First-principles data

GGA-PBE run on MnFe2Ni9 (P4/mmm) finished: net moment = 1.20 μB/atom
r²SCAN run on BaFe2GeO6 (Cc) finished: net moment = 0.00 μB/atom
GGA-PBEsol run on FeCo2Ga (Cmmm), +3% biaxial strain in the (001) plane, other dimensions held finished: net moment = 1.27 μB/atom; vs observed: unstrained FeCo2Ga (Fm-3m): saturation moment per atom = 1.29 μB (at 4.2 or 5 K)
HSE run on CrMoN2 (P4/mmm) (remark: doubtful) finished: net moment = 0.23 μB/atom
GGA-PBE run on WTaFe2 (Fm-3m) finished: net moment = 0.70 μB/atom
r²SCAN run on BaCaMn2O6 (P-6m2) finished: net moment = 0.60 μB/atom
GGA-PBE run on V4AlS8 (F-43m) finished: net moment = 0.38 μB/atom
GGA-PBE run on CeAgCuGe2 (I-4m2), -0.5% biaxial strain in the (001) plane finished: net moment = 0.14 μB/atom
GGA-PBE run on CoNi2Cu (R3m), uniaxially strained by -2.4% along [11-20] finished: net moment = 0.68 μB/atom
mBJ run on MnAlO3 (P-1) finished: net moment = 0.00 μB/atom
GGA-PBE run on SrMnCO2 (Pmmm), uniaxially strained by +2% along [100] finished: net moment = 0.00 μB/atom
GGA-PBE run on manganese monotelluride (P63/mmc), (0001) biaxial strain, ε = +3.6% finished: net moment = 0.00 μB/atom
DFT-LDA run on gadolinium(II) oxide (R3m) finished: net moment = 0.00 μB/atom
GGA-PBE run on Ti2Rh3Co3 (P-4m2), (001) biaxial strain, ε = +1% finished: net moment = 0.22 μB/atom
GGA-PBE run on NiFe (P4/nmm), (110) biaxial strain, ε = -1% finished: net moment = 1.60 μB/atom; vs observed: unstrained Fe0.5Ni0.5 (alloy, Fm-3m): saturation moment per atom = 1.69 μB (experimental value quoted from Swartzendruber et al.)
vdW-DF-cx run on CuZnSn2O6 (R3) finished: net moment = 0.10 μB/atom
WC run on RuCoPtNi (Pmmm) finished: net moment = 0.73 μB/atom
GGA-PBE run on fcc nickel finished: net moment = 0.63 μB/atom; vs observed: saturation moment per atom = 0.6 μB (bulk)
DFT-LDA run on Mn2GaAlSn2 (P4mm) (remark: doubtful: the result may owe much to the strain of another method's geometry) finished: net moment = 0.74 μB/atom
LDA (VWN) run on MoCo2 (Fd-3m) finished: net moment = 0.41 μB/atom
PBE+U run on K3V2F9 (P-62c) finished: net moment = 0.29 μB/atom
DFT-LDA run on Mo3ReS5Se3 (P3m1), (0001) in-plane biaxial strain of +1.6%, no out-of-plane cell relaxation finished: net moment = 0.00 μB/atom
GGA-PBEsol run on Fe2Co2PtNi (P4mm), +3.6% biaxial strain in the (001) plane, other dimensions held finished: net moment = 1.70 μB/atom
GGA-PBEsol run on thulium monophosphide (Fm-3m) (remark: doubtful: the cells may be in different spin or electronic states, so their differences needn't come from the stated change) finished: net moment = 0.81 μB/atom
rSCAN run on Mn2PtPd5 (P4/mmm) finished: net moment = 1.23 μB/atom
SCAN run on Eu2GaAl3 (R-3m) finished: net moment = 2.37 μB/atom
r²SCAN run on LiMnAsO5 (P-1) finished: net moment = 0.37 μB/atom
revTPSS run on Mn3AsC (Pm-3m) (remark: not the ground state) finished: net moment = 0.56 μB/atom
PBE+U run on Gd3NiGe2 (Pnma) finished: net moment = 3.71 μB/atom
GGA-PBE run on Ruddlesden–Popper Sr2FeO3F, (001) in-plane biaxial strain of +1%, no out-of-plane cell relaxation finished: net moment = 0.62 μB/atom
GGA-PBEsol run on Cu2CdSnO4 (P-3m1), shear strain of +3.6% between the [1-100] and [11-20] directions (remark: doubtful) finished: net moment = 0.08 μB/atom
r²SCAN run on gadolinium orthoniobate (I41/amd) finished: net moment = 1.17 μB/atom